Crystal & Symmetry & Case & Theory & Remark & Result & observed \\
\hline
C14H14N4O4 & P-1 & -1.5% biaxial strain in the (001) plane & r2SCAN+D3(BJ) & - & volume 9.1 Å³ per atom & unstrained C14H14N4O4 (P-1): volume 9.93 Å³/atom (298 K, diffraction) \\
SrNiMnGe2 & I-4m2 & -0.5% biaxial strain in the (110) plane & DFT-PBEsol & - & strain normal to the (110) plane 0.468 % & - \\
C$_{10}$H$_9$NO$_2$ & No. 4 & pressure: 4 GPa & PBEsol+D3(BJ) & - & calculated smallest direct gap 2.611 eV & - \\
AuInO2 & P63/mmc & - & MACE-MPA-0 (machine-learned potential) & - & volume 15.6 Å³ per atom & - \\
PN2F5 & Immm & - & DD-PBE0 & - & calculated band gap 13.81 eV & - \\
Ir3CuAl4 & I4/mmm & I4/mmm order with 50% unlike pairs & DFT-PBEsol & - & longitudinal speed of sound in a polycrystal 5.456 km/s; transverse speed of sound in a polycrystal 2.929 km/s; elastic Debye temperature 410.8 K & - \\
ScInS$_2$ & No. 194 & under biaxial strain of +0.5% in the (10$\bar{1}$0) plane & DFT (r2SCAN) & - & electron effective mass 0.42 electron masses & - \\
tin(IV) sulfide (SnS$_2$) & No. 227 & - & DFT-PBEsol & - & volume 23.1 Å³ per atom & - \\
Ta$_2$GaCl$_6$ & No. 12 & - & r2SCAN+rVV10 & - & density of states within about 0.2 eV of the Fermi level 0.090 states/eV per atom & - \\
Ag$_2$Cu$_3$In$_5$ & No. 156 & - & DFT-PBEsol & doubtful & density of states within about 0.2 eV of the Fermi level 0.337 states/eV per atom & - \\
FeCo$_5$Ga$_6$ & No. 71 & - & PET-OMat-S (machine-learned potential) & - & lowest optical phonon at the zone centre (negative if imaginary) 111.4 cm⁻¹ & - \\
Ga$_2$B$_2$P$_3$Sb & No. 160 & - & DFT (LDA) & doubtful & electron effective mass 0.24 electron masses & - \\
LaVGeN & No. 129 & - & PET-OMat-S (machine-learned potential) & - & volume 17.1 Å³ per atom & - \\
Ti$_3$HfO & No. 221 & - & hybrid DFT (HSE06) & - & Poisson's ratio (Hill average) 0.260; longitudinal speed of sound in a polycrystal 6.017 km/s; transverse speed of sound in a polycrystal 3.426 km/s; elastic Debye temperature 459.5 K & - \\
Ti2TaSn & P42/mmc & - & DFT-PBEsol & - & volume 17.7 Å³ per atom & - \\
NbMn$_2$Ga & No. 225 & - & r2SCAN+rVV10 & - & formation energy -0.24 eV per atom & - \\